Simulation summary

Na2CO3 (P-1), neutral O vacancy (site 1 of 2), 36-atom cell | DFT (PBE) | theoretical widest gap near the Fermi level 2.934 eV | theoretical gap between filled and empty levels 2.934 eV
Na2Zn2S3 (P2_1/c) | PBE0@PBE | theoretical widest gap near the Fermi level 3.951 eV | theoretical gap between filled and empty levels 3.951 eV; vs measured: Na2Zn2S3 (C2/c): band gap 3.6 eV (powder, diffuse reflectance)
ordered Hf0.25Zr0.5Ti0.25O2 (Cmmm), neutral missing O atom (next to 1 Ti and 2 Zr), 24-atom host supercell | PBE0 | theoretical widest gap near the Fermi level 3.403 eV | theoretical gap between filled and empty levels 1.160 eV
Mg3NH3 (Pm-3m) | HSE06@PBE | theoretical widest gap near the Fermi level 4.420 eV | theoretical gap between filled and empty levels 4.420 eV
ordered MoS0.5Se0.5Te (P3m1), neutral S-on-Se antisite defect, 24-atom host supercell | HSE06@PBE | theoretical widest gap near the Fermi level 0.944 eV | theoretical gap between filled and empty levels 0.944 eV
KMgScN2 (P-4m2), Sb dopant on a Mg site, 1-in-8 replacement | DFT (LDA) | theoretical widest gap near the Fermi level 1.314 eV | theoretical gap between filled and empty levels 0.000 eV
A-type lutetium sesquioxide, biaxially strained by -1.5% in the (0001) plane | PBE0 | theoretical widest gap near the Fermi level 6.406 eV | theoretical gap between filled and empty levels 6.406 eV; vs measured: unstrained Lu2O3 (cubic, Ia-3): band gap 5.8 eV
dirubidium tungstate (P-1), neutral missing O atom (site 2 of 3), 28-atom host supercell | DFT (r2SCAN) | theoretical widest gap near the Fermi level 2.798 eV | theoretical gap between filled and empty levels 2.798 eV